First-principles data

DFT (r2SCAN) predicts that Y6RhCu5 (Cmmm, No. 65) has a ΔE_f of -0.33 eV/atom.
DFT (r2SCAN) predicts that Zr8C4O (P-4m2) has an ε″ (interband, 3 eV) of 10 and an ε″ (interband, 5 eV) of 8.3.
r2SCAN+rVV10 predicts that C9H14BrN (P2_1, No. 4) has a m*_h,a of 0.95 m0 and a hole effective mass along b of 21 m0.
DFT (r2SCAN) predicts that Zr6ZnAs2 (P-62m, No. 189) has a L* value of 78, a redness (a*) of 2, a b* of 7 and a CIE 1976 a,b chroma of 7.
DFT (r2SCAN) gives SrIrO3 (Cmcm, No. 63) a relative change in magnetic moment per unit volumetric strain, (dM/M)/(dV/V) of 0.85 and an incompressibility K of 169 GPa. As measured, SrIrO3 (Pnma) has a bulk modulus of 187.1 GPa.
DFT (r2SCAN) gives Ti8Al3 (C2/m) a relative change in magnetic moment per unit volumetric strain, (dM/M)/(dV/V) of 3.89 and an incompressibility K of 110 GPa.
hybrid DFT (HSE06) gives Nd5O4(TeO3)2Cl3 (C2/m, No. 12) (remark: 4f levels left out) a calculated band gap of 4.78 eV.
r2SCAN+rVV10 predicts that LiBa2AsO (P2_1/m, No. 11) has an electron occupation of the 2p subshell per oxygen atom of 5.3 and an O 2p-band center vs. VBM (occupied states) of -2.72 eV.
r2SCAN+rVV10 predicts that CeYSe3 (Cmcm, No. 63) has a local magnetic moment on Ce of 1.00 Bohr magnetons.
DFT (r2SCAN) predicts that Ca3Pd4Si2 (C2/m, No. 12) has a maximum ρλ over the transport axes of 52.2 ×10⁻¹⁶ Ω m².
r2SCAN+rVV10 predicts that Sn4OSe3 (Pmn2_1, No. 31) has a mean atomic volume of 27.2 A^3/atom.
DFT (r2SCAN) predicts that the 193Ir Mössbauer spectrum of IrSi2 (Fm-3m, No. 225) has an Ir isomer shift δ (vs. Ir metal) of 1.21 mm/s and a Mössbauer quadrupole splitting of iridium of 0.00 mm/s.
r2SCAN+rVV10 predicts that MgC2S2O6F6 (R-3, No. 148) has an energy separation between the two highest valence bands of 0.00 eV.
r2SCAN+rVV10 gives C12H12NO2P (P2_1, No. 4) a shear modulus G of 6.4 GPa, a Young's modulus of elasticity of 16.3 GPa, a ν of 0.27, a crystallographic density D_x of 1.43 g/cm^3, an incompressibility K of 11.5 GPa and a universal anisotropy index (5G_V/G_R + K_V/K_R − 6) of 4.3.
r2SCAN+rVV10 gives CsLiHgBr4 (P21/m) an energy above hull (E_hull) of 30 meV per atom, an atomisation energy per atom of 2.61 eV/atom, a crystallographic density D_x of 4.89 g/cm^3 and a heat of formation with spin-orbit effects included of -1.311 eV/atom.
DFT (r2SCAN) gives Ti4O3N (Pm-3m, No. 221) an average QTAIM atomic volume of Ti of 8.6 Å³, an average QTAIM atomic volume of O of 10.3 Å³ and an average QTAIM atomic volume of N of 12.1 Å³.
DFT (r2SCAN) predicts that ZrTiPd (I4mm) has a ΔE_f of -0.45 eV/atom.
DFT (r2SCAN) gives TiNiC (P-62m, No. 189) a shear modulus G of 140 GPa, a Young's modulus of elasticity of 358 GPa, a ν of 0.28, a crystallographic density D_x of 6.82 g/cm^3, an incompressibility K of 272 GPa and a universal anisotropy index (5G_V/G_R + K_V/K_R − 6) of 0.04.
DFT (r2SCAN) gives Mg6RhPt5 (Cmmm, No. 65) an elastic constant C44 of 89.4 GPa, an elastic constant C55 of 89.5 GPa and an elastic constant C66 of 62.7 GPa.
r2SCAN+U+rVV10 gives NiSO4 (P2_1/m, No. 11) a mean atoms-in-molecules (AIM) charge on Ni of 1.41 e, a mean atoms-in-molecules (AIM) charge on S of 4.02 e and a mean atoms-in-molecules (AIM) charge on O of -1.36 e.
DFT (r2SCAN) gives Y2Pt4AgAl3 (P-4m2, No. 115) a main component V_zz of the EFG tensor at Y of 6.52 ×10²¹ V/m², a η_Q(Y) of 0.15, a main component V_zz of the EFG tensor at Ag of -4.36 ×10²¹ V/m² and a η_Q(Ag) of 0.00.
DFT (r2SCAN) predicts that Ba3CaAu2 (C2/m, No. 12) has a main component V_zz of the EFG tensor at Ca of -0.52 ×10²¹ V/m², a η_Q(Ca) of 0.48, a size of the Ca NMR quadrupolar coupling C_Q of 0.516 MHz and a Ca NQR frequency ν_NQR (highest line) of 0.108 MHz.
r2SCAN+U gives SrHo2CuO5 (Pnma, No. 62) a maximum atomic-sphere spin moment excluding 4f moments of 0.66 Bohr magnetons and an energy of the lowest competing magnetic order relative to the lowest altermagnetic order of -1.7 meV per magnetic atom.
r2SCAN+rVV10 predicts that Na3TcBr7 (Cm, No. 8) has a hole effective mass at 8 degrees from the direction perpendicular to the bc plane of 9.5 m0.